- In₅GaTe₂Se₄ (space group P3m1): PBE+D3(BJ) cell parameter a 4.094 Å, lattice parameter c 25.02 Å, crystal density 5.556 g/cc, mean nearest-neighbour (NN) spacing 2.697 Å, minimum first-shell distance around Te 2.812 Å, longest Te bond length in the first coordination shell 2.815 Å
- In₂Ga₂SSe₃ (space group P3m1): PBE+D3(BJ) cell parameter a 3.857 Å, lattice parameter c 16.27 Å, crystal density 5.055 g/cc, mean nearest-neighbour (NN) spacing 2.539 Å, minimum first-shell distance around S 2.528 Å, longest S bond length in the first coordination shell 2.528 Å
- TiIrO₄ (space group Pmmm): PBE cell parameter a 3.087 Å, b-axis lattice constant 6.456 Å, lattice parameter c 6.538 Å, crystal density 7.748 g/cc, mean nearest-neighbour (NN) spacing 1.979 Å, minimum first-shell distance around O 1.961 Å
- WMoCuAl₅ (space group P4/mmm): PBE cell parameter a 3.778 Å, lattice parameter c 8.291 Å, crystal density 6.710 g/cc, mean nearest-neighbour (NN) spacing 2.672 Å, minimum first-shell distance around W 2.672 Å, longest W bond length in the first coordination shell 2.735 Å
- NbTi₃Si₄ (space group Pmmm), (001)-plane biaxial strain: -1.2%: PBEsol cell parameter a 3.506 Å, b-axis lattice constant 4.262 Å, lattice parameter c 7.658 Å, crystal density 5.062 g/cc, mean nearest-neighbour (NN) spacing 2.586 Å, minimum first-shell distance around Si 2.568 Å
- Au₄SnSb (space group R3), under 8 GPa: r2SCAN cell parameter a 5.459 Å, lattice parameter c 13.51 Å, crystal density 14.70 g/cc, mean nearest-neighbour (NN) spacing 2.808 Å
- In5P2As3 (space group Imm2), -1% biaxial strain in the (010) plane: PBE cell parameter a 4.268 Å, b-axis lattice constant 21.71 Å, lattice parameter c 6.027 Å, crystal density 5.119 g/cc, mean nearest-neighbour (NN) spacing 2.609 Å, minimum first-shell distance around In 2.583 Å
- Sn₂GeSiO₈ (space group Cmm2), (010)-plane biaxial strain: -3.6%: PBEsol cell parameter a 6.177 Å, b-axis lattice constant 6.515 Å, lattice parameter c 5.810 Å, crystal density 6.621 g/cc, mean nearest-neighbour (NN) spacing 1.836 Å, minimum first-shell distance around Si 1.737 Å
- Sm₄Co₂Cd₃P₆ (space group Cmcm): PBE cell parameter a 4.000 Å, b-axis lattice constant 20.30 Å, lattice parameter c 15.16 Å
- ilmenite-type lithium niobate: PBEsol cell parameter a 5.193 Å, lattice parameter c 14.16 Å, crystal density 4.456 g/cc, mean nearest-neighbour (NN) spacing 1.936 Å, minimum first-shell distance around Nb 1.887 Å, longest Nb bond length in the first coordination shell 2.118 Å; vs observed: a = 5.212, c = 14.356 Å (powder, Powder X-ray Rietveld refinement); LiNbO3 (trigonal, R3c): density 4.64 g/cm³ (X-ray density)
- Zn₄TeSSe₂ (space group P3m1), (0001)-plane biaxial strain: +2%: r2SCAN cell parameter a 4.117 Å, lattice parameter c 39.29 Å, crystal density 5.003 g/cc, mean nearest-neighbour (NN) spacing 2.449 Å, minimum first-shell distance around Te 2.582 Å, longest Te bond length in the first coordination shell 2.648 Å
- InAlSb₂ (space group Pmn2₁), (100)-plane biaxial strain: +1.5%: PBEsol cell parameter a 4.429 Å, b-axis lattice constant 7.848 Å, lattice parameter c 7.461 Å, crystal density 4.934 g/cc, mean nearest-neighbour (NN) spacing 2.719 Å, minimum first-shell distance around In 2.806 Å
- Ba₂LaTaO₆ (space group R3̄): PBE cell parameter a 6.200 Å, lattice parameter c 14.93 Å, crystal density 6.921 g/cc, mean nearest-neighbour (NN) spacing 2.203 Å, minimum first-shell distance around O 2.022 Å, longest O bond length in the first coordination shell 2.022 Å
- Ir₄CoCu₄Al₇ (space group Cmm2), (100)-plane biaxial strain: -0.75%: LDA cell parameter a 5.066 Å, b-axis lattice constant 7.864 Å, lattice parameter c 10.23 Å, crystal density 10.36 g/cc, mean nearest-neighbour (NN) spacing 2.501 Å, minimum first-shell distance around Al 2.487 Å
- TiWSi4 (space group F222): PBEsol cell parameter a 4.648 Å, b-axis lattice constant 8.194 Å, lattice parameter c 8.525 Å, crystal density 7.039 g/cc, mean nearest-neighbour (NN) spacing 2.502 Å
- PdCu7In4 (space group P-3m1), -0.5% uniaxial strain along [11-20]: PBEsol cell parameter a 4.355 Å, lattice parameter c 10.83 Å, crystal density 9.474 g/cc, mean nearest-neighbour (NN) spacing 2.612 Å, minimum first-shell distance around Cu 2.582 Å, longest Cu bond length in the first coordination shell 3.203 Å
- Ge₂BiSb₃Te₈ (space group Pm), (001)-plane biaxial strain: +1.5%: rev-vdW-DF2 cell parameter a 7.569 Å, b-axis lattice constant 4.359 Å, lattice parameter c 13.82 Å, crystal density 6.448 g/cc, mean nearest-neighbour (NN) spacing 3.000 Å, minimum first-shell distance around Ge 2.866 Å
- Ge₃Si₃N₈ (space group P6̄): PBEsol cell parameter a 7.833 Å, lattice parameter c 2.994 Å, crystal density 4.323 g/cc, mean nearest-neighbour (NN) spacing 1.766 Å
- HfTi₇Si₈ (space group Pmmm), [010] axis strained uniaxially by -1.6%: PBEsol cell parameter a 3.664 Å, b-axis lattice constant 7.492 Å, lattice parameter c 8.414 Å, crystal density 5.308 g/cc, mean nearest-neighbour (NN) spacing 2.610 Å, minimum first-shell distance around Si 2.572 Å
- Sm₃CoGaS₇ (space group P6₃): PBE cell parameter a 9.702 Å, lattice parameter c 6.223 Å; vs observed: a = 9.728 Å (powder XRD)
- HfTa₂Nb₂C₅ (space group R3m): r2SCAN cell parameter a 3.187 Å, lattice parameter c 38.93 Å, crystal density 11.44 g/cc, mean nearest-neighbour (NN) spacing 2.240 Å
- Hg₂Cd₂SeSTe₂ (space group Pmm2), (001)-plane biaxial strain: -1%: LDA cell parameter a 4.338 Å, b-axis lattice constant 17.38 Å, lattice parameter c 6.243 Å, crystal density 7.002 g/cc, mean nearest-neighbour (NN) spacing 2.622 Å, minimum first-shell distance around Hg 2.575 Å
- Mo3ReS5Se3 (space group P3m1), -0.8% biaxial strain in the (0001) plane: PBE+D3(BJ) cell parameter a 3.186 Å, lattice parameter c 24.45 Å, crystal density 6.733 g/cc, mean nearest-neighbour (NN) spacing 2.427 Å, minimum first-shell distance around S 2.389 Å, longest S bond length in the first coordination shell 2.398 Å
- L12 yttrium trialuminide: PBE cell parameter a 4.260 Å, crystal density 3.648 g/cc, mean nearest-neighbour (NN) spacing 3.012 Å; vs observed: YAl3 (phase not stated): density 3.613 g/cm³ (X-ray density)